{"formula": "4H-SiC", "sg": "P63mc", "case": "+2% biaxial strain in the (11-20) plane, other dimensions held", "xc": "PBE", "theoretical smallest direct gap [eV]": 3.185, "experimental value": "unstrained SiC (cubic, F-43m): smallest direct gap = 6.0 eV (300 K)"}
{"formula": "Al₅As₃Sb₂", "sg": "R3m", "xc": "PBEsol", "volume [Å³/atom]": 25.8}
{"formula": "Heusler FeCo₂In", "xc": "PBE", "remark": "doubtful", "density of states within about 0.2 eV of the Fermi level [states/eV per atom]": 0.321, "spin polarisation near the Fermi level [%]": 29.16}
{"formula": "Co₃NiSi₈", "sg": "C2/m", "case": "-0.5% uniaxial strain along [010]", "xc": "GFN1-xTB (tight binding)", "energy relative to the unstrained cell [meV/atom]": 0.110, "uniaxial stress, positive in tension [GPa]": -0.543}
{"formula": "osbornite (titanium nitride)", "xc": "PW91", "volume [Å³/atom]": 9.6, "experimental value": "volume = 9.51 Å³/atom (diffraction)"}
{"formula": "C15 LaNi₂", "sg": "Fd3̄m", "case": "-3% biaxial strain in the (001) plane", "xc": "PET-OMAD-S (machine-learned potential)", "lowest optical phonon at the zone centre (negative if imaginary) [cm⁻¹]": 94.04}
{"formula": "zinc-blende gallium phosphide", "xc": "GW (G0W0 from PBEsol)", "theoretical band gap [eV]": 2.09, "experimental value": "band gap = 2.26 eV (approximate)"}
{"formula": "GaScN₂", "sg": "P3m1", "xc": "PBEsol", "lowest optical phonon at the zone centre (negative if imaginary) [cm⁻¹]": 145.9, "mean electronic relative permittivity": 6.603, "long-wavelength refractive index (mean over directions)": 2.570, "birefringence (extraordinary less ordinary index)": -0.039}
{"formula": "CuAlC2O6", "sg": "R-3", "case": "+1.5% biaxial strain in the (0001) plane", "xc": "MACE-MPA-0 (machine-learned potential)", "volume [Å³/atom]": 9.9}
{"formula": "ScTaGa₂As₂", "sg": "F222", "xc": "PBEsol", "lattice constant a [Å]": 5.087, "lattice constant b [Å]": 8.762, "lattice constant c [Å]": 8.960, "density [g/cm³]": 8.568, "mean distance to the nearest neighbour [Å]": 2.670}
{"formula": "Na₈CrO₆", "sg": "P6₃cm", "xc": "PBE+U", "largest spin moment on one atom [μB]": 1.980}
{"formula": "MgPbS₂", "sg": "R3m", "xc": "WC", "formation energy [eV/atom]": -0.85}
{"formula": "strontium zinc oxide", "sg": "P4/mmm", "xc": "MACE-MPA-0 (machine-learned potential)", "remark": "without LO-TO splitting", "highest zone-center phonon [cm-1]": 454}
{"formula": "Fe₃RhN", "sg": "Pm3̄m", "xc": "HSE03", "largest spin moment on one atom [μB]": 3.079}
{"formula": "SnGeSi₂O₈", "sg": "P2/m", "xc": "SevenNet-l3i5 (machine-learned potential)", "bulk modulus [GPa]": 229}
{"formula": "CoPd₂Si₆", "sg": "Immm", "xc": "PBE", "density of states within about 0.2 eV of the Fermi level [states/eV per atom]": 0.224}
{"formula": "CuZr", "sg": "Pm-3m", "xc": "PBEsol", "volume [Å³/atom]": 16.7}
{"formula": "CeNi₄Sn", "sg": "Cmmm", "xc": "PBE", "volume [Å³/atom]": 15.7}
{"formula": "Mg2Zn3O5", "sg": "Imm2", "case": "+1% biaxial strain in the (001) plane", "xc": "r²SCAN", "lattice constant a [Å]": 3.261, "lattice constant b [Å]": 16.25, "lattice constant c [Å]": 4.487, "density [g/cm³]": 4.537, "mean distance to the nearest neighbour [Å]": 1.970, "shortest distance from Mg to its first shell of neighbours [Å]": 1.965}
{"formula": "AlCNi₃", "sg": "Pm3̄m", "case": "on the lattice of MgCNi3", "xc": "PBE", "magnetic moment [μB/atom]": 0.00}
{"formula": "KLiTa₂O₆", "sg": "R3", "case": "+1.2% biaxial strain in the (0001) plane", "xc": "PBE", "electron effective mass [m_e]": 0.67}
{"formula": "GaAlS₃", "sg": "Pmn2₁", "xc": "HSE06@PBE", "theoretical band gap [eV]": 2.58}
{"formula": "FeCo₂Pt", "sg": "Fm3̄m", "case": "on the lattice of FeCo2Ge", "xc": "r²SCAN", "magnetic moment [μB/atom]": 1.77}
{"formula": "corundum-type titanium(III) oxide", "xc": "PET-OMat-S (machine-learned potential)", "volume [Å³/atom]": 10.6, "experimental value": "volume = 10.53 Å³/atom (diffraction)"}